DFT results

Formula & Symmetry & Case & Theory & Remark & Result & measured \\
\hline
TaAg$_3$ & No. 221 & - & GGA-PBEsol & - & average volume per atom 17.1 Å³/atom & - \\
Zr$_3$Ni$_4$Si$_6$ & No. 139 & - & GGA-PBE & - & unit-cell parameter a 3.731 Å; unit-cell edge length c 27.41 Å & - \\
CuAu-ordered Ga$_2$PAs & - & - & GW (G0W0@LDA) & - & calculated minimum direct energy gap 1.603 eV & GaP0.5As0.5 (alloy, F-43m): smallest direct gap 2.04 eV (polycrystal, 1e+17 carriers per cm³, 300 K, electroreflectance) \\
BeZn3Hg3S7 & R3m & - & GGA-PBE & - & electron effective mass m* 0.10 m0 & - \\
cubic MnTi$_2$O$_4$ & - & - & optB86b-vdW+U & - & largest on-site spin moment 4.484 μB & - \\
Pb2SSe & P-3m1 & - & GGA-PBEsol & - & ΔE$_f$ -0.42 eV atom⁻¹ & - \\
Al3B5N8 & P3m1 & - & PET-OMat-S (machine-learned potential) & doubtful: it includes the strain energy of another functional's geometry & ΔE$_f$ -0.58 eV atom⁻¹ & - \\
SnSi$_2$CGe$_2$ & No. 44 & ε$_{biax}$ = +2.4% in the (010) plane & PW91 & - & average DOS within approximately ±0.2 eV of the Fermi level 0.023 states/eV per atom & - \\
WMo3SeTe7 & Pm & +1.6% biaxial strain in the (001) plane & r2SCAN+rVV10 & - & calculated band gap 0.00 eV & - \\
monoclinic Li2ZrO3 & C2/c & +1% biaxial strain in the (001) plane & HSE06@PBE & - & calculated band gap 5.85 eV & unstrained Li2ZrO3 (C2/c): smallest direct gap 5.5 eV (powder, UV-vis diffuse reflectance) \\
Ta$_3$NbCo$_8$ & No. 160 & ferromagnetically ordered & RPBE & doubtful: it includes the strain energy of another functional's geometry & ΔE$_f$ -0.17 eV atom⁻¹ & - \\
HfTa$_4$NbC$_6$ & No. 156 & ε_[11$\bar{2}$0] = -2.4%, uniaxial & GGA-PBE & - & average DOS within approximately ±0.4 eV of the Fermi level 0.293 states/eV per atom & - \\
Zn2NBr & P3m1 & - & PET-OMAD-S+D3(BJ) (machine-learned potential) & - & elastic constant C$_{44}$ 1.41 GPa; Poisson's ratio (Hill) 0.392 & - \\
ZrScPb$_2$ & No. 47 & - & DFT-LDA & - & average volume per atom 22.6 Å³/atom & - \\
ilmenite-type zinc metatitanate & - & ε_[11$\bar{2}$0] = +2.4%, uniaxial & GGA-PBE & - & strain energy E$_s$ 3.334 meV/atom; uniaxial tensile stress (negative in compression) 4.373 GPa & - \\
Hf2Zr2C3N & R-3m & -3.6% biaxial strain in the (0001) plane & SevenNet-l3i5 (machine-learned potential) & - & average volume per atom 12.1 Å³/atom & - \\
CrMoN$_2$ & No. 164 & ε$_{biax}$ = +0.5% in the (10$\bar{1}$0) plane & DFT-LDA & doubtful & average DOS within approximately ±0.2 eV of the Fermi level 0.687 states/eV per atom; mean carrier speed at the Fermi energy 4.318 10⁵ m/s & - \\
BaN$_2$ (barium pernitride) & No. 15 & ε_[100] = -1.2%, uniaxial & r²SCAN & - & average DOS within approximately ±0.2 eV of the Fermi level 0.483 states/eV per atom; strain energy E$_s$ 0.429 meV/atom; uniaxial tensile stress (negative in compression) -0.617 GPa & - \\
matlockite-type lanthanum oxyiodide & - & - & PBEsol+SOC & doubtful: it relaxed to a cell whose proportions differ from the given one's by over 8% & Voigt–Reuss–Hill shear modulus 18.09 GPa; Hill-averaged Young's modulus 43.08 GPa; elastic constant C$_{11}$ 103.3 GPa; elastic constant C$_{12}$ 21.90 GPa; elastic constant C$_{13}$ 9.70 GPa; elastic constant C$_{33}$ 13.08 GPa & - \\
anti-bixbyite beryllium phosphide & - & - & GGA-PBEsol & - & calculated minimum direct energy gap 0.713 eV & - \\
tetragonal WSi2 & I4/mmm & +2% biaxial strain in the (001) plane, other dimensions held & GGA-PBEsol & - & average DOS within approximately ±0.2 eV of the Fermi level 0.088 states/eV per atom; strain energy E$_s$ 17.81 meV/atom; average in-plane stress (σ$_{xx}$ + σ$_{yy}$)/2 (tensile > 0) 10.28 GPa & - \\
Al2SeS & P-6m2 & +1.6% biaxial strain in the (0001) plane, other dimensions held & PBE+D3(BJ) & - & lowest zone-centre optic mode frequency (negative when imaginary) 24.38 cm⁻¹ & - \\
KCu$_4$As$_2$ & No. 166 & ε$_{biax}$ = +3% in the (0001) plane & GGA-PBE & - & average DOS within approximately ±0.2 eV of the Fermi level 0.330 states/eV per atom; strain energy E$_s$ 16.65 meV/atom; average in-plane stress (σ$_{xx}$ + σ$_{yy}$)/2 (tensile > 0) 4.632 GPa & - \\
PbSnAs$_2$ & - & 2D form & GGA-PBEsol & - & mean nearest-neighbour (NN) spacing 2.648 Å; vertical height h between the lowest and highest atoms 5.164 Å; unit-cell parameter a 4.115 Å; mean distance d$_{avg}$ of the 4 nearest atoms from the Sn site 2.639 Å & - \\
zinc-blende lithium bromide & - & - & GGA-PBEsol & - & mass density 2.947 g cm⁻³; mean nearest-neighbour (NN) spacing 2.514 Å; unit-cell parameter a 5.806 Å; mean distance d$_{avg}$ of the 4 nearest atoms from the Li site 2.514 Å & LiBr (rock-salt, Fm-3m): density 3.46 g/cm³ \\
B2 TiCu & No. 221 & starting from the P4/mmm structure & r²SCAN & - & magnetic moment 0.49 μ_B/atom & - \\
Nb2C & Fd-3m & - & GGA-PBE & - & average DOS within approximately ±0.4 eV of the Fermi level 0.713 states/eV per atom & - \\
TiReS3Se & P3m1 & - & PBE+D3(BJ) & - & mass density 6.155 g cm⁻³; mean nearest-neighbour (NN) spacing 2.422 Å; unit-cell parameter a 3.293 Å; unit-cell edge length c 11.75 Å; mean distance d$_{avg}$ of the 6 nearest atoms from the Re site 2.397 Å & - \\
ZnGa4 & Ccce & - & r²SCAN & doubtful & average volume per atom 18.5 Å³/atom & - \\
MgZnHf$_2$O$_6$ & No. 146 & - & GGA-PBEsol & - & K$_0$ 161 GPa & - \\
CsRbPb$_2$I$_6$ & No. 123 & 1.5 GPa & GGA-PBEsol & - & average volume per atom 45.5 Å³/atom & - \\
TaNbN$_2$ & No. 12 & - & GGA-PBE & - & average volume per atom 10.7 Å³/atom & - \\